K2MgH4 (I4/mmm): calculated and measured properties

Volume: calculated: DFT-PBEsol 15.26 Å³/atom; BEEF-vdW 16.26 Å³/atom; DFT-PBE 15.9 Å³/atom; DFT (LDA) 14.36 Å³/atom; SevenNet-l3i5 (machine-learned potential) 15.86 Å³/atom; PBEsol+D3(BJ) 14.63 Å³/atom; DFT-HSE06 15.63 Å³/atom; PET-OMat-S+D3(BJ) (machine-learned potential) 15.01 Å³/atom; DFT-r2SCAN 15.54 Å³/atom; SevenNet-0 (machine-learned potential) 15.96 Å³/atom; PBE+D3(BJ) 15.32 Å³/atom; SCAN0 15.27 Å³/atom; HSE06+D3 14.51 Å³/atom; AM05 15.72 Å³/atom | measured: 15.82 Å³/atom (diffraction)
Lattice constant c: calculated: DFT-HSE06 13.55 Å; DFT-PBEsol 13.42 Å | measured: 13.592 Å (diffraction)
Lattice constant a: calculated: DFT-PBEsol 3.99 Å; DFT-HSE06 4.019 Å | measured: 4.036 Å (diffraction)